DFT results

Sr3Cu2O5 (Immm, #71), (010) surface, slab thickness = 5.9 Å; DFT (PBEsol); ionization potential (IP): 3.5 eV
UHg2 (P6/mmm, #191); SevenNet-l3i5 (machine-learned potential); mean atomic volume: 24 Å³/atom [expt.: volume 23.00 Å³/atom (diffraction)]
CrSCl (P3m1), sheet, 2 layers; DFT-LDA (remark: doubtful); ionization potential (IP): 6.1 eV
gamma-Ni2SiO4, Ti atom occupying a Si lattice site, 1 out of 4; DFT (PBEsol); total spin moment ms of the cell: 16 Bohr magnetons; highest spin moment of any atom: 1.561 Bohr magnetons
PtAg3 (Pm-3m); optB88-vdW; density of states within about 0.4 eV of the Fermi energy: 0.334 states/eV per atom
BaAu5 (P6/mmm, #191), (10-10) surface, slab thickness = 4.0 Å; HSE06 hybrid DFT; E_vac − EF: 4.6 eV
epsilon-TiO, Ca atom occupying a Ti lattice site (6-fold site), 1 out of 18; HSE06 hybrid DFT; density of states within about 0.4 eV of the Fermi energy: 0.136 states/eV per atom
CaRuB (P4/nmm); r2SCAN meta-GGA; formation energy: -0.4 eV atom⁻¹